Calculated properties

With HSE06, we obtain for Ca$_{2}$VO$_{3}$ (Immm, no. 71) (ε_[010] = -0.8%, uniaxial) a unit-cell parameter a of 3.271 Å, a b of 4.598 Å, a cell length c of 9.782 Å, a density ρ of 4.042 g/cm3, a mean nearest-neighbor separation of 2.261 Å and a shortest O–neighbor distance in the first coordination shell of 2.222 Å. Calculations on TiIr$_{4}$Al$_{5}$ (P4/mmm, no. 123) with r2SCAN yield a unit-cell parameter a of 2.957 Å, a cell length c of 15.99 Å, a density ρ of 11.30 g/cm3 and a mean nearest-neighbor separation of 2.607 Å. Calculations on SrPdAuSi$_{2}$ (F222, no. 22) with r2SCAN yield a unit-cell parameter a of 6.179 Å, a b of 6.191 Å, a cell length c of 9.987 Å, a density ρ of 7.775 g/cm3, a mean nearest-neighbor separation of 2.647 Å and an average distance from Si to its 5 nearest neighbors of 2.514 Å. With r2SCAN, we obtain for Zr$_{2}$VFe$_{3}$ (R$\bar{3}$m, no. 166) (remark: doubtful) a unit-cell parameter a of 5.096 Å, a cell length c of 12.30 Å, a density ρ of 7.221 g/cm3 and a mean nearest-neighbor separation of 2.668 Å. Calculations on ScAlN2 (P4/nmm) with HSE06 yield a unit-cell parameter a of 3.074 Å, a cell length c of 8.425 Å, a density ρ of 4.169 g/cm3, a mean nearest-neighbor separation of 2.004 Å, a shortest Al–neighbor distance in the first coordination shell of 1.920 Å and a distance from aluminum to the furthest atom in its first coordination sphere of 2.174 Å. Calculations on InAl$_{2}$NAs$_{2}$ (P3m1, no. 156) (under biaxial strain of -3% in the (0001) plane) with r2SCAN yield a unit-cell parameter a of 3.743 Å, a cell length c of 9.515 Å, a density ρ of 4.785 g/cm3, a mean nearest-neighbor separation of 2.183 Å, a shortest As–neighbor distance in the first coordination shell of 2.364 Å and a distance from arsenic to the furthest atom in its first coordination sphere of 2.612 Å. With r2SCAN, we obtain for chalcostibite CuSbS$_{2}$ (at a pressure of 2 GPa) a unit-cell parameter a of 6.017 Å, a b of 3.758 Å, a cell length c of 14.32 Å, a density ρ of 5.118 g/cm3, a mean nearest-neighbor separation of 2.314 Å and a shortest Cu–neighbor distance in the first coordination shell of 2.262 Å. Measurements on CuSbS2 (Pnma) find a = 6.018, b = 3.796, c = 14.495 Å (diffraction, on the paper's own axes). Measurements on CuSbS2 (chalcostibite, Pnma) at ambient pressure find a density of 4.95 g/cm³. With r2SCAN, we obtain for VZrCN (R3m) a unit-cell parameter a of 3.117 Å, a cell length c of 15.16 Å, a density ρ of 6.568 g/cm3 and a mean nearest-neighbor separation of 2.161 Å. With r2SCAN, we obtain for LiLa$_{2}$AuO$_{2}$Se$_{2}$ (P$\bar{4}$m2, no. 115) a unit-cell parameter a of 4.124 Å, a cell length c of 9.112 Å, a density ρ of 7.198 g/cm3 and a mean nearest-neighbor separation of 2.525 Å. Calculations on CsBrF2 (R-3m) (-0.75% biaxial strain in the (0001) plane) with r2SCAN yield a unit-cell parameter a of 5.657 Å, a cell length c of 10.13 Å, a density ρ of 4.450 g/cm3, a mean nearest-neighbor separation of 2.251 Å, a shortest Br–neighbor distance in the first coordination shell of 1.969 Å and a distance from bromine to the furthest atom in its first coordination sphere of 1.969 Å. Calculations on ordered In$_{0.5}$Ga$_{0.5}$S$_{0.5}$Se$_{0.5}$ (P3m1, no. 156) with r2SCAN+D3(BJ) yield a unit-cell parameter a of 3.799 Å, a cell length c of 8.118 Å, a density ρ of 4.836 g/cm3, a mean nearest-neighbor separation of 2.497 Å and an average distance from Se to its 3 nearest neighbors of 2.594 Å. With r2SCAN, we obtain for tetragonal Heusler FeRh$_{2}$Sn a unit-cell parameter a of 4.134 Å, a cell length c of 6.991 Å, a density ρ of 10.57 g/cm3, a mean nearest-neighbor separation of 2.707 Å and an average distance from Sn to its 12 nearest neighbors of 2.779 Å. Experimentally, FeRh2Sn (I4/mmm) has a = 4.15, c = 6.91 Å. With r2SCAN, we obtain for ordered Sn$_{0.25}$Si$_{0.25}$Ge$_{0.5}$ (P$\bar{4}$m2, no. 115) (at a pressure of 0.5 GPa) a unit-cell parameter a of 4.101 Å, a cell length c of 5.842 Å, a density ρ of 4.936 g/cm3, a mean nearest-neighbor separation of 2.479 Å, a shortest Ge–neighbor distance in the first coordination shell of 2.438 Å and a distance from germanium to the furthest atom in its first coordination sphere of 2.602 Å. With r2SCAN, we obtain for TiIr (Pnma, no. 62) a unit-cell parameter a of 5.230 Å, a b of 4.374 Å, a cell length c of 5.294 Å, a density ρ of 13.17 g/cm3 and a mean nearest-neighbor separation of 2.553 Å. With r2SCAN, we obtain for ordered RhCd$_{0.5}$Hg$_{1.5}$ (Cmmm, no. 65) a unit-cell parameter a of 4.223 Å, a b of 12.88 Å, a cell length c of 3.965 Å, a density ρ of 14.17 g/cm3, a mean nearest-neighbor separation of 2.841 Å and a shortest Cd–neighbor distance in the first coordination shell of 2.897 Å. With r2SCAN, we obtain for Ir$_{2}$Rh$_{2}$Cu (Cm, no. 8) (at a pressure of 5 GPa) a unit-cell parameter a of 8.407 Å, a b of 3.764 Å, a cell length c of 5.947 Å, a density ρ of 16.30 g/cm3, a mean nearest-neighbor separation of 2.642 Å and a shortest Cu–neighbor distance in the first coordination shell of 2.638 Å. With HSE06, we obtain for wurtzite CdO a unit-cell parameter a of 3.634 Å, a cell length c of 5.703 Å, a density ρ of 6.537 g/cm3 and a mean nearest-neighbor separation of 2.193 Å. Experimentally, CdO (Fm-3m) has a density of 8.15 g/cm³ (293 K, crystalline). With HSE06, we obtain for ordered PbSe$_{0.2}$Te$_{0.8}$ (C2/m, no. 12) (under biaxial strain of +2% in the (010) plane) a unit-cell parameter a of 15.41 Å, a b of 4.500 Å, a cell length c of 11.39 Å, a density ρ of 7.851 g/cm3, a mean nearest-neighbor separation of 3.211 Å and a shortest Se–neighbor distance in the first coordination shell of 3.136 Å. Calculations on Ga$_{3}$PAs$_{2}$ (I$\bar{4}$m2, no. 119) with r2SCAN yield a unit-cell parameter a of 3.957 Å, a cell length c of 16.76 Å, a density ρ of 4.934 g/cm3, a mean nearest-neighbor separation of 2.413 Å, a shortest Ga–neighbor distance in the first coordination shell of 2.386 Å and a distance from gallium to the furthest atom in its first coordination sphere of 2.441 Å. Calculations on TiRuAl$_{2}$ (F$\bar{4}$3m, no. 216) (at a pressure of 4 GPa) with r2SCAN yield a unit-cell parameter a of 6.073 Å, a density ρ of 6.017 g/cm3, a mean nearest-neighbor separation of 2.630 Å, a shortest Ru–neighbor distance in the first coordination shell of 2.630 Å, a distance from ruthenium to the furthest atom in its first coordination sphere of 2.630 Å and a relative volume change of -2.160 %. Calculations on Lu$_{2}$Ti$_{2}$O$_{7}$ (C2/m, no. 12) with HSE06 yield a unit-cell parameter a of 6.602 Å, a b of 9.259 Å, a cell length c of 5.216 Å, a density ρ of 5.918 g/cm3, a mean nearest-neighbor separation of 1.888 Å and a lattice parameter β (conventional cell) of 101.0 deg. Measurements on Lu2Ti2O7 (Fd-3m) find a density of 7290 kg/m³. With HSE06, we obtain for KSnH (Ama2, no. 40) (under biaxial strain of -1% in the (001) plane) a unit-cell parameter a of 4.616 Å, a b of 13.01 Å, a cell length c of 5.569 Å, a density ρ of 3.154 g/cm3, a mean nearest-neighbor separation of 2.081 Å and a shortest Sn–neighbor distance in the first coordination shell of 1.802 Å. Calculations on NaTbO$_{2}$ (I4$_{1}$/amd, no. 141) (under biaxial strain of +1% in the (001) plane) with PBEsol yield a unit-cell parameter a of 4.649 Å, a cell length c of 10.15 Å, a density ρ of 6.475 g/cm3, a mean nearest-neighbor separation of 2.289 Å, a shortest Na–neighbor distance in the first coordination shell of 2.340 Å and a distance from sodium to the furthest atom in its first coordination sphere of 2.340 Å. In the lab, unstrained NaTbO2 (α-LiFeO2 type, I41/amd) shows a = 4.631, c = 10.374 Å. With r2SCAN, we obtain for MgLaCu$_{2}$ (Fm$\bar{3}$m, no. 225) (under biaxial strain of +1.2% in the (111) plane) a unit-cell parameter a of 6.890 Å, a density ρ of 5.900 g/cm3, a mean nearest-neighbor separation of 2.838 Å, a shortest Mg–neighbor distance in the first coordination shell of 2.796 Å, a distance from magnesium to the furthest atom in its first coordination sphere of 3.047 Å and an ε$_{zz}$ (z normal to the (111) plane) of -1.821 %.